First-principles data

rock-salt SrS in Fm-3m (-1% uniaxial strain along [001]) was studied in HSE06@PBE, where its calculated direct band gap equals 3.959 eV. In the lab, unstrained SrS (NaCl type, Fm-3m) shows a smallest direct gap of 4.83 eV (single crystal, 2 K, direct gap at X point).
Within DFT-r2SCAN, matlockite PbFCl is found to have a calculated direct band gap of 3.922 eV. When it is measured, the band gap is 5.2 eV (single crystal, reflection spectroscopy).
Within DFT-PBE, ScInN2 in P-4m2 (+2% biaxial strain in the (001) plane) is found to have a calculated direct band gap of 1.994 eV.
Within HSE06@PBE, B2AsSb in R3m (+1.5% uniaxial strain along [0001]) is found to have a calculated direct band gap of 2.230 eV.
Within DFT-PBE, rocksalt calcium telluride (at 1.5 GPa) is found to have a calculated direct band gap of 2.504 eV.
Within HSE06@PBE, GaBPSb in P3m1 (at 1.5 GPa) is found to have a calculated direct band gap of 1.603 eV.
hexagonal zinc telluride in No. 186 was studied in DFT-r2SCAN, where its calculated direct band gap equals 1.888 eV. As measured, ZnTe (P63mc) has a band gap of 2.3 eV (nanostructure, micro-photoluminescence of single nanowires at room temperature).
Within DFT-HSE06, ordered AlAs0.5Sb0.5 in No. 115 is found to have a calculated direct band gap of 1.418 eV.
Within GW (G0W0 from PBEsol), lithium antimonide in No. 225 is found to have a calculated direct band gap of 3.224 eV. When Li3Sb (Fm-3m) is measured, the smallest direct gap is 3.1 eV (film, optical).
Within LAK, rhombohedral potassium niobate in No. 160 (-2.25% biaxial strain in the (0001) plane, other dimensions held) is found to have a calculated direct band gap of 3.984 eV.
Within DFT-r2SCAN, wurtzite AlN in P63mc (+2% biaxial strain in the (0001) plane, other dimensions held) is found to have a calculated direct band gap of 4.475 eV. In the lab, unstrained AlN (adamantine, P63mc) shows a band gap of 6.2 eV (300 K).
rock-salt SrTe in Fm-3m (+1.2% biaxial strain in the (110) plane) was studied in GW (G0W0 from PBE), where its calculated direct band gap equals 3.503 eV. In the lab, unstrained SrTe (Fm-3m) shows a smallest direct gap of 3.6 eV (optical spectroscopy).
Within GW (G0W0 from PBE), zinc-blende AlP in F-43m (+1% biaxial strain in the (001) plane) is found to have a calculated direct band gap of 4.012 eV. In the lab, unstrained AlP (zincblende, F-43m) shows a smallest direct gap of 3.63 eV (at zone centre, extrapolated to 0 K).
Within DFT-HSE06, wurtzite cadmium selenide in No. 186 (at 1 GPa) is found to have a calculated direct band gap of 1.356 eV. Experiment gives CdSe (P63mc) at ambient pressure a band gap of 1.7 eV (300 K).
CaZn2P2 in No. 164 was studied in PBEsol+D3(BJ), where its calculated direct band gap equals 1.014 eV.
LiPN2 in I-42d (at 10 GPa) was studied in PBE0@PBE, where its calculated direct band gap equals 6.499 eV.
Within HSE06@PBE, rocksalt strontium oxide in No. 225 (+0.5% biaxial strain in the (111) plane) is found to have a calculated direct band gap of 5.095 eV. In the lab, unstrained SrO (NaCl structure, Fm-3m) shows a smallest direct gap of 5.79 eV (2 K, at X).
zincblende gallium phosphide in No. 216 (on the lattice of AlP) was studied in GW (G0W0 from PBE), where its calculated direct band gap equals 2.628 eV. When unstrained GaP (F-43m) is measured, the smallest direct gap is 2.9 eV.
Na3As-type lithium phosphide was studied in GW (G0W0 from PBE), where its calculated direct band gap equals 3.001 eV.
Within DFT-PBE, Sc2GaN3 in No. 164 is found to have a calculated direct band gap of 2.018 eV.
T2-MgAl2C2 (+2% uniaxial strain along [11-20]) was studied in mBJ, where its calculated direct band gap equals 3.456 eV.
Within DFT (LDA), SrCP2 in No. 166 is found to have a calculated direct band gap of 0.896 eV.
Within GLLB-SC, rutile SnO2 in P42/mnm (at 8 GPa) is found to have a calculated direct band gap of 3.536 eV. Experimentally, SnO2 (rutile, P42/mnm) at ambient pressure has a band gap of 3.5 eV.
Within PBE+D3(BJ), 6H-SiC in P63mc is found to have a calculated direct band gap of 3.120 eV. Measurements on SiC (cubic, F-43m) find a smallest direct gap of 6.0 eV (300 K).
wurtzite germanium carbide in No. 186 (at 4.5 GPa) was studied in GW (G0W0 from PBEsol), where its calculated direct band gap equals 4.035 eV.
Within HSEsol, copper gallium sulfide in No. 166 is found to have a calculated direct band gap of 2.420 eV. Experimentally, CuGaS2 (chalcopyrite, I-42d) has a band gap of 2.54 eV (single crystal, 10 K, A-exciton series limit, E parallel c, exciton reflectivity spectra).
Within GW (G0W0 from PBE), zinc-blende BeSe in F-43m (+1.5% uniaxial strain along [111], other dimensions held) is found to have a calculated direct band gap of 5.619 eV. Measurements on unstrained BeSe (zincblende, F-43m) find a smallest direct gap of 5.5 eV (direct gap at zone centre).
Within DFT (LDA), Ba2NCl in No. 166 is found to have a calculated direct band gap of 0.728 eV.
GaB2N2P in No. 119 (on the lattice of AlB2N2P) was studied in r²SCAN+rVV10, where its calculated direct band gap equals 1.170 eV.
Within PBE0@PBE, NaInO2 in R-3m is found to have a calculated direct band gap of 4.311 eV. Experiment gives NaInO2 (R-3m) a band gap of 3.9 eV (powder).
macedonite (PTO) was studied in DFT-PBEsol (remark: doubtful), where its calculated direct band gap equals 2.184 eV.
Within DFT-HSE06, cesium iodide in No. 225 is found to have a calculated direct band gap of 4.935 eV. As measured, CsI (Pm-3m) has a band gap of 6.2 eV.